DFT results

[PBEsol] Se4SnZr, 2D sheet: lowest optical phonon at the zone centre (negative if imaginary) = 16.46 cm⁻¹
[Stillinger-Weber (force field)] ordered Cd0.5Hg0.5S in P-4m2, -1% strain applied along the [110] axis: lowest optical phonon at the zone centre (negative if imaginary) = 102.5 cm⁻¹
[revPBE+D3] ordered Sn0.5Ge0.5O2 in I41md: hole mass (harmonic mean over directions) = 1.447 m_e
[PBE+D3(BJ)] AlB2As3 in P-6m2: density of states within about 0.4 eV of the Fermi level = 0.261 states/eV per atom
[PBE] cubic perovskite BTO, biaxially strained by +1% in the (111) plane: hole mass (harmonic mean over directions) = 1.170 m_e, energy relative to the unstrained cell = 2.642 meV/atom, mean in-plane stress, positive in tension = 3.494 GPa
[LDA] Ru2NiCo in R-3m (remark: doubtful: it includes the strain energy of another functional's geometry): energy of formation = 0.18 eV per atom
[rev-vdW-DF2] α-tungsten monoboride in I41/amd: volume = 10.4 Å³ per atom [measured: volume 10.27 Å³/atom (diffraction)]
[PET-OMat-S (machine-learned potential)] RhCuAl2 in P4/mmm: volume = 13.4 Å³ per atom
[PBE] Ag3AsLi3N in P3m1: volume = 15.3 Å³ per atom
[PET-OMAD-S (machine-learned potential)] ordered Pb2Hf0.5Zr0.5SnO6 in Amm2, biaxially strained by -0.5% in the (100) plane: energy relative to the unstrained cell = 0.601 meV/atom, mean in-plane stress, positive in tension = -1.391 GPa
[PBE] ordered InP0.25As0.25Sb0.5 in Cm (remark: doubtful: it includes the strain energy of another functional's geometry): energy of formation = -0.16 eV per atom
[PET-OMAD-S (machine-learned potential)] Ba2ZrTiO6 in P4mm, +1% biaxial strain in the (001) plane: volume = 13.9 Å³ per atom
[rSCAN] ordered Ba0.5Sr0.5Zr0.5Ti0.5O3 in Pmm2: computed smallest direct gap = 2.990 eV
[PBE+D3(BJ)] AgCl4In in R-3m (remark: doubtful): hole mass (harmonic mean over directions) = 2.537 m_e
[r²SCAN] HfRu2IrO8 in Pmmm: density of states within about 0.4 eV of the Fermi level = 0.516 states/eV per atom
[PBEsol] HfZr2O6 in P-3m1: hole mass (harmonic mean over directions) = 0.704 m_e
[GLLB-SC] CdTiCl6, sheet, +1.6% biaxial strain in its plane: computed smallest direct gap = 3.695 eV
[revPBE] Au3CuSn4 in P-3m1: computed band gap = 0.00 eV
[PET-OMat-S (machine-learned potential)] TiNiSi in P-62m: energy of formation = -0.79 eV per atom
[LDA] CuO2Pb in P4/mmm: volume = 13.0 Å³ per atom
[LDA] C2HfSi in Pmm2: energy of formation = 0.38 eV per atom
[PBEsol] Hf2K2O5 in Pnna, -2.25% (001) biaxial strain, out-of-plane dimension fixed: mean distance to the nearest neighbour = 2.118 Å, shortest distance from K to its first shell of neighbours = 2.478 Å, longest distance from K to its first shell of neighbours = 2.662 Å
[PBE] AgRu in P-6m2 (remark: doubtful): largest spin moment on one atom = 0.815 μB
[PBEsol] vanadium monoselenide (VSe) in Cmcm, +3% (001) biaxial strain, out-of-plane dimension fixed: mean distance to the nearest neighbour = 2.591 Å, shortest distance from Se to its first shell of neighbours = 2.591 Å, longest distance from Se to its first shell of neighbours = 2.622 Å
[r²SCAN] ordered GaSe0.25S0.75, 2D sheet, uniaxial strain εyy = +1.6%, y in-plane and ⊥ shortest lattice vector: mean electron mass = 0.21 electron masses
[PET-OMAD-S (machine-learned potential)] AsClGaIn in P3m1 (remark: doubtful: it includes the strain energy of another functional's geometry): energy of formation = -0.16 eV per atom
[r²SCAN] MoO9W2 in Cmmm, -1.5% strain applied along the [001] axis: energy relative to the unstrained cell = 6.450 meV/atom, uniaxial stress, positive in tension = -9.459 GPa
[PET-OMat-S (machine-learned potential)] MnCoNi2B2 in Fmm2: bulk modulus = 215 GPa
[r²SCAN] C40 vanadium disilicide: volume = 12.5 Å³ per atom [measured: volume 12.82 Å³/atom (diffraction)]
[PBE+U] vanadium oxyphosphate (VPO5) in P4/nmm: computed band gap = 1.75 eV
[PET-MAD-S 1.6 (machine-learned potential)] bcc tantalum metal: bulk modulus = 136 GPa [measured: bulk modulus 192 GPa (bcc)]
[MACE-MPA-0 (machine-learned potential)] Co3O6Ti in R3: shear modulus (Hill average) = 51.84 GPa, Young's modulus (Hill average) = 139.3 GPa, elastic constant C11 = 229.9 GPa, elastic constant C12 = 123.7 GPa, elastic constant C13 = 103.0 GPa, elastic constant C33 = 219.8 GPa